Simulation summary

formula & space group & case & functional & remark & volume per atom [Å³/atom] & lab value \\
\hline
SnSTe & P2$_1$/c & - & r2SCAN+D3(BJ) & - & 33 & - \\
Sc$_2$ZnHfO$_6$ & R3 & - & hybrid DFT (HSE06) & - & 12 & - \\
NaAgS & F$\bar{4}$3m & - & hybrid DFT (HSE06) & - & 21 & - \\
SrPdF$_6$ & Fm$\bar{3}$m & under biaxial strain of +2% in the (001) plane & PET-MAD-S 1.6 (machine-learned potential) & - & 21 & - \\
WMoSi$_2$ & Imm2 & - & hybrid DFT (HSE06) & - & 15 & - \\
Al$_2$Se$_5$ & C2/m & -3% [010] uniaxial strain & rVV10 & - & 25 & - \\
Al5P3AsSb & R3m & - & DFT (r2SCAN) & - & 23 & - \\
SrCa3S4 & P4/mmm & - & r2SCAN+D3(BJ) & - & 24 & - \\
Ge$_6$Se$_5$Te & C2/m & - & DFT (r2SCAN) & - & 23 & - \\
FrPtF$_6$ & R$\bar{3}$m & under biaxial strain of -1% in the (0001) plane & hybrid DFT (HSE06) & doubtful: the cell isn't fully relaxed & 20 & - \\
WPt5 & P-62m & - & DFT (r2SCAN) & - & 15 & - \\
Ba$_2$ScTiO$_6$ & Fm$\bar{3}$m & - & SevenNet-l3i5 (machine-learned potential) & - & 14 & - \\
Cu$_2$GeTe$_3$ & Imm2 & under biaxial strain of -2% in the (010) plane & r2SCAN+SOC & - & 26 & - \\
HfZrSiP & R3m & - & DFT (r2SCAN) & - & 19 & - \\
Cu$_2$CoCrO$_4$ & C2/m & under biaxial strain of -2.4% in the (001) plane & HISS & - & 10 & - \\
Ca$_2$CdZn$_2$Te$_5$ & I$\bar{4}$m2 & - & hybrid DFT (HSE06) & - & 36 & - \\
GaB$_2$P$_3$ & P3m1 & under biaxial strain of -1.6% in the (0001) plane & TM & - & 14 & - \\
In$_6$AlP$_6$Sb & R3m & - & GFN1-xTB (tight binding) & - & 26 & - \\
CsRbThPbS$_4$ & P2/m & - & DFT (PBEsol) & - & 30 & - \\
LaYRhNi & Amm2 & - & r2SCAN+rVV10 & - & 21 & - \\
Ti$_3$RuAl$_2$ & P4/mmm & - & MACE-MPA-0 (machine-learned potential) & - & 16 & - \\
TaO & P4/nmm & +1.2% [001] uniaxial strain & DFT (r2SCAN) & - & 12 & unstrained TaO (Fm-3m): volume 10.50 Å³/atom (diffraction) \\
CoSiO$_3$ & Pmma & - & rVV10 & doubtful: the cell isn't fully relaxed & 12 & CoSiO3 (Pbca): volume 10.62 Å³/atom (diffraction) \\
MgRuO$_4$ & Pnc2 & - & r2SCAN-L & - & 11 & - \\
LaGa$_2$ & Fd$\bar{3}$m & - & PET-OMat-S (machine-learned potential) & - & 22 & LaGa2 (P6/mmm): volume 23.71 Å³/atom (diffraction) \\
Sc$_2$ZnCdSn$_2$ & Amm2 & - & HSEsol & - & 21 & - \\
BeMg$_3$Se$_2$Te$_2$ & Pmm2 & - & DFT (r2SCAN) & - & 27 & - \\
β-Ca$_3$N$_2$ & - & - & DFT (PBEsol) & - & 18 & - \\
InAl$_2$NSb$_2$ & Cm & - & hybrid DFT (HSE06) & - & 23 & - \\
ZnLaSn & P4/nmm & - & DFT (r2SCAN) & - & 26 & - \\
brownmillerite Ba$_2$In$_2$O$_5$ & - & under biaxial strain of -1% in the (001) plane & DFT (r2SCAN) & - & 17 & unstrained Ba2In2O5 (Ima2): volume 16.97 Å³/atom (diffraction) \\
W$_2$MoGeC$_4$ & P3m1 & under biaxial strain of -1% in the (11$\bar{2}$0) plane & HSE03 & - & 12 & - \\